Calculated properties

With HSE06, we obtain for the (010) surface of TbTaO4 (C2/c) (5.5 Å film) an electron affinity of 2.49 eV.
With r2SCAN, we obtain for a film with its surfaces parallel to the (110) planes of Fe₅WSi₄ (roughly 8 angstroms thick, using the ordered phase's crystallographic axes, outermost iron atoms replaced by cobalt) a work function of 4.87 eV.
Calculations on an atomically thin sheet of Sn₂TeSe₆ (C2/m, No. 12) (2L) with HSE06+D3 yield a mean distance to the nearest neighbour of 2.708 Å, a height between the outermost atoms of 9.693 Å and a mean spacing of the layers of 6.439 Å.
Calculations on Co substituting for In in chalcopyrite CuInSe2 (I-42d) (1 in 10) with HSEsol (remark: doubtful: the moment doesn't fit the electron count, so bands are partly filled on this k-mesh) yield a calculated widest gap near the Fermi level of 0.782 eV, a calculated gap between filled and empty levels of 0.000 eV, a net spin moment of the cell of 2.25 μB and a largest spin moment on one atom of 2.505 μB. Experiment gives undoped CuInSe2 (chalcopyrite, I-42d) a band gap of 1.0 eV (298 K).
With r2SCAN+rVV10, we obtain for the (112̄0) facet of Ba₄PdCuZn₂ (P6̄m2, No. 187) (film thickness 11.2 Å) a surface energy of 0.61 J/m².
With HISS, we obtain for GdNiAl (P6̄2m, No. 189) a density of states within about 0.2 eV of the Fermi level of 0.523 states/eV per atom, a spin polarisation near the Fermi level of 1.87 % and a largest spin moment on one atom of 7.168 μB.
Calculations on Ba₂Cu₃AgO₄ (C2/m, No. 12) with PBEsol yield a median energy of the optical transitions of 4.621 eV and an energy of mixing from BaCu2O2 and BaAg2O2 in the I41/amd structure of -2.574 meV/atom.
With vdW-DF, we obtain for Tl₂InTiCl₆ (R3̄, No. 148) a density of states within about 0.4 eV of the Fermi level of 0.414 states/eV per atom, a spin polarisation near the Fermi level of 99.60 % and a largest spin moment on one atom of 0.938 μB.
With r2SCAN, we obtain for manganese on the titanium site (MnTi) in CsCl-type TiRu (6.25% Mn-doped) a lattice constant a of 3.065 Å, a mean distance from the doped site to its 8 nearest neighbours of 2.691 Å and a change in volume per atom of -0.126 %.
Calculations on the neutral nickel self-interstitial (Niᵢ) in Zr₂TiPd₂Ni₂As₄ (P1, No. 1) (supercell size: 33 atoms, reference: pure elements) with PBEsol yield a defect formation energy of 0.03 eV.
With r2SCAN, we obtain for Zr6CuBi2 (P-62m) a density of states within about 0.4 eV of the Fermi level of 0.746 states/eV per atom.
With r2SCAN, we obtain for MgAs₂ (Pna2₁, No. 33) a density of 3.591 g/cm³, a mean distance to the nearest neighbour of 2.472 Å, a lattice constant a of 10.24 Å, a lattice constant b of 5.613 Å, a lattice constant c of 5.602 Å and a mean distance from As to its 2 nearest neighbours of 2.427 Å.
With N12, we obtain for Na3PS4 (Pmn21) a calculated band gap of 3.17 eV. Measurements on Na3PS4 (P-421c) find a band gap of 4.05 eV (powder, UV-vis diffuse reflectance).
With PET-OMAD-S (machine-learned potential), we obtain for Rb₂MgI₄ (I4/mmm, No. 139) a volume of 42.4 Å³ per atom.
Calculations on Mg₃Y₃AgZn₂ (P6̄2m, No. 189) with SevenNet-l3i5 (machine-learned potential) (remark: doubtful: it relaxed to a cell whose proportions differ from the given one's by over 8%) yield a shear modulus (Hill average) of 13.83 GPa, a Young's modulus (Hill average) of 38.27 GPa, an elastic constant C11 of 74.56 GPa, an elastic constant C12 of 39.88 GPa, an elastic constant C13 of 53.04 GPa and an elastic constant C33 of 55.80 GPa.
With PBEsol, we obtain for the (010) facet of Ca₄AgCuN₂ (Amm2, No. 38) (film thickness 8.8 Å) a surface energy of 1.06 J/m².